We ran r²SCAN+rVV10+SOC on Cu substituting for In in AgInSe2 (space group R-3m) (1 in 7) (remark: doubtful: it includes the strain energy of another functional's geometry) and found that its energy of substitution is 1.93 eV.

We ran DFT-HSE06 on ordered Hf0.5Zr0.5O2(110) surface (space group I41/amd) (t_film = 5.3 Å) and found that its surface formation energy is 1.80 J/m².

When Ni3Au2In2 (space group R-3m) is calculated with HSEsol, the theoretical bandgap is 0.00 eV.

We ran DFT-HSE06 on ordered Sn0.25Ge0.75(110) surface (space group I-42d) (slab thickness 6.3 Å, H-passivated) and found that its theoretical smallest direct gap is 1.992 eV.

We ran DFT-r2SCAN on CFTS (space group P-42m) and found that its lattice parameter a is 5.448 Å, its unit-cell parameter c is 5.310 Å, its density is 4.529 g cm⁻³, its mean nearest-neighbor separation is 2.320 Å and its average nearest-neighbor distance around Fe (CN = 4) is 2.319 Å. Experiment gives it a = 5.414, c = 5.414 Å (diffraction). Experiment gives Cu2FeSnS4 (stannite, I-42m) a density of 4.4 g/cm³ (mineral specific gravity).

We ran HSE12 on InAl2GaP3As (space group Pm) and found that its theoretical bandgap is 2.38 eV.

When the neutral Na_Tl defect (next to 4 K, 2 Na and 6 Tl) in K8Na3Tl13 (space group R-3m) (relative to the pure elements, supercell of 24 atoms) is calculated with r²SCAN+SOC (remark: doubtful: it includes the strain energy of another functional's geometry), the ΔE_f is 0.67 eV.

We ran DFT-PBEsol on K4TlInCl6 (space group C2/m) and found that its Hill-averaged shear modulus G_H is 8.86 GPa, its polycrystalline Young's modulus (Hill) is 23.16 GPa, its ω_max(Γ) of the simulation cell is 150.7 cm⁻¹, its formation energy referenced to the Immm phases of K2TlCl3 and K2InCl3 is -0.015 meV/atom, its ν_VRH is 0.307 and its longitudinal acoustic velocity (polycrystalline average) is 3.206 km/s.